Computed values

DFT (PBE) gives Mn6P4Sc (space group P-6m2) a net magnetic moment of 0.71 μB per atom. DFT (PBEsol) predicts that AgCo (space group Amm2) has a net magnetic moment of 0.86 μB per atom. DFT (PBEsol) predicts that LaGdB12 (space group Fm-3m) (+1% uniaxial strain along [110]) has a net magnetic moment of 0.48 μB per atom. DFT (PBE) predicts that Mn2Fe4CdPb (space group R-3m) has a net magnetic moment of 1.85 μB per atom. DFT-LDA predicts that Cl6MnNb (space group P-31m) has a net magnetic moment of 0.50 μB per atom. r2SCAN meta-GGA gives AsMn2N (space group P-6m2) a net magnetic moment of 1.00 μB per atom. r2SCAN meta-GGA predicts that CsFeO4Ti (space group Imm2) has a net magnetic moment of 0.00 μB per atom. DFT (PBE) gives Co3FeS8 (space group R-3) ((0001) biaxial strain, ε = +1%) a net magnetic moment of 0.25 μB per atom. HSE06 hybrid DFT predicts that Pb2MnHgO4 (space group P4/mmm) (at 2.5 GPa) has a net magnetic moment of 0.00 μB per atom. DFT (PBEsol) predicts that CsCl-type CuZr (remark: doubtful) has a net magnetic moment of 0.11 μB per atom. PBE+U gives Eu3Ni6Si2 (space group Im-3m) a net magnetic moment of 1.98 μB per atom. DFT (PBEsol) predicts that Co3FeMnNi3 (space group P-4m2) ((001) biaxial strain, ε = -3%) has a net magnetic moment of 1.39 μB per atom. DFT (PBEsol) predicts that schreibersite (Fe3P) (uniaxial strain ∥ [001]: +1%) has a net magnetic moment of 1.31 μB per atom. In experiments on Fe3P (I-4), the net moment is 1.38 μB/atom (extrapolated to 0 K, from the saturation magnetisation, on bulk and powder samples). DFT (PBE) gives FePb2 (space group Pnnm) (using the FeSb2 cell parameters) a net magnetic moment of 0.49 μB per atom. DFT (PBEsol) predicts that O'3-NaNiO2 ((001) plane strained biaxially by -3.6%, remaining dimensions unchanged) has a net magnetic moment of 0.25 μB per atom. DFT (PBEsol) predicts that Co3GeNiSi (space group P3m1) has a net magnetic moment of 0.16 μB per atom.